First-principles data

Crystal  Symmetry  Case  Method  Remark  Result  expt.
orthorhombic Mg<sub>2</sub>CdZn<sub>2</sub>S<sub>5</sub>  Imm2, #44  -  r²SCAN  -  mean atomic volume 21.9 Å³/atom  -
tetragonal rutile tin(IV) oxide  -  initial structure: rutile  r²SCAN  -  polycrystalline shear modulus in the Voigt-Reuss-Hill approximation 98.18 GPa; Young's modulus E in the Hill approximation 254.4 GPa; elastic stiffness c11 253.9 GPa; elastic stiffness c12 174.7 GPa; elastic stiffness c13 151.9 GPa; elastic stiffness c33 437.8 GPa  shear modulus 101.67 GPa (rutile, 298 K, Hill average from single-crystal constants, ultrasonic pulse), Young's modulus 263 GPa (298 K), C11 261.7 GPa (single crystal), C12 177.2 GPa (single crystal), C13 155.5 GPa (single crystal), C33 449.6 GPa (single crystal)
cubic NbRuMo<sub>2</sub>  Fm-3m, #225  -  PBEsol  -  heat of formation 0.08 eV per atom  -
tetragonal YSc<sub>4</sub>GaN<sub>6</sub>  P4mm, #99  uniaxial strain ∥ [001]: +2%  LDA  -  calculated VBM–CBM gap 0.00 eV  -
SrRuO3  I4/mcm  -  PBEsol  -  mean atomic volume 11.9 Å³/atom  SrRuO3 (Pnma): volume 12.08 Å³/atom (diffraction)
orthorhombic HfTi<sub>2</sub>NbO<sub>8</sub>  Cmmm, #65  -  PBE  -  net magnetic moment μ 0.02 Bohr magnetons per atom  -
tetragonal GaSc<sub>4</sub>N<sub>5</sub>  I4/m, #87  -  r²SCAN  -  mean atomic volume 11.1 Å³/atom  -
monoclinic IrPt<sub>3</sub>Ni<sub>4</sub>Si<sub>8</sub>  Pm, #6  uniaxial strain ∥ [100]: -0.8%  SevenNet-0 (machine-learned potential)  -  mean atomic volume 13.8 Å³/atom  -
Sc3Al2N5  R-3m  +2.4% biaxial strain in the (0001) plane  PBEsol  -  mean atomic volume 10.4 Å³/atom  -
orthorhombic TiNiAl<sub>2</sub>  Pmc2<sub>1</sub>, #26  under biaxial strain of +2% in the (100) plane  PBEsol  -  lattice parameter a 4.252 angstrom; b 5.553 angstrom; unit cell dimension c 4.887 angstrom; mass per unit volume 4.620 g cm⁻³; avg. NN distance r<sub>NN</sub> 2.625 angstrom; shortest Al nearest-neighbour distance 2.604 angstrom  -
Pd3AlPb2Br2  Imm2  at 3 GPa  r²SCAN  -  electronic density of states near the Fermi level (within about 0.2 eV) 0.334 states/eV per atom  -
cubic MoPdSi  F-43m, #216  -  PBE  -  heat of formation 0.28 eV per atom  -
monoclinic WMo<sub>3</sub>N<sub>2</sub>  C2/m, #12  -  r²SCAN  -  shortest N nearest-neighbour distance 2.108 angstrom; maximum first-shell N–neighbour separation r<sub>max</sub> 2.140 angstrom  -
iron monosulfide (FeS)  -  freestanding sheet, at the lattice parameters of FeSe  SevenNet-0 (machine-learned potential)  -  lowest ω<sub>opt</sub>(Γ) (< 0 if imaginary) 158.9 1/cm  -
rhombohedral Sn<sub>3</sub>SiO<sub>8</sub>  R-3, #148  -  PBE  doubtful: it includes the strain energy of another functional's geometry  heat of formation -1.68 eV per atom  -
hexagonal InCuAl<sub>2</sub>O<sub>4</sub>  P-6m2, #187  at the lattice parameters of InCuGa<sub>2</sub>O<sub>4</sub>  r²SCAN  without LO-TO splitting  highest Γ-point phonon frequency 732 1/cm  -
rhombohedral PbZnS<sub>2</sub>  R-3m, #166  under biaxial strain of -1.5% in the (0001) plane  rev-vdW-DF2  doubtful: the gap is so narrow that the bands may be inverted  average electron effective mass 0.28 m_e  -
rhombohedral aluminium antimonide (AlSb)  R-3m, #166  -  PBE  -  electronic density of states near the Fermi level (within about 0.2 eV) 0.537 states/eV per atom; average band velocity magnitude at E<sub>F</sub> 13.13 10⁵ m/s  -
CaPb3Se2S2  P4/mmm  -  PBEsol  -  bulk modulus B 57 GPa  -
trigonal Mg<sub>6</sub>S<sub>5</sub>Se  P3m1, #156  -  MACE-MPA-0 (machine-learned potential)  -  mean atomic volume 23.9 Å³/atom  -
InBNP  R3m  -  HSE06  -  calculated E<sub>g</sub>^dir 0.886 eV  -
trigonal Si<sub>6</sub>Ge<sub>5</sub>Sn  P3m1, #156  -  r²SCAN  -  m<sub>h</sub>* (harmonic average over directions) 0.173 m_e  -
rhombohedral Hf<sub>2</sub>PtNiSn<sub>2</sub>  R3m, #160  under biaxial strain of +0.75% in the (0001) plane  PBEsol  -  lattice parameter a 4.401 angstrom; unit cell dimension c 21.28 angstrom; mass per unit volume 11.84 g cm⁻³; avg. NN distance r<sub>NN</sub> 2.636 angstrom; shortest Pt nearest-neighbour distance 2.707 angstrom; maximum first-shell Pt–neighbour separation r<sub>max</sub> 2.737 angstrom  -
rhombohedral Bi<sub>2</sub>Sb<sub>2</sub>Se<sub>3</sub>Te<sub>3</sub>  R3m, #160  -3% (0001) biaxial strain, out-of-plane dimension fixed  PBE+D4  doubtful: the gap is so narrow that the bands may be inverted  m<sub>h</sub>* (harmonic average over directions) 0.133 m_e  -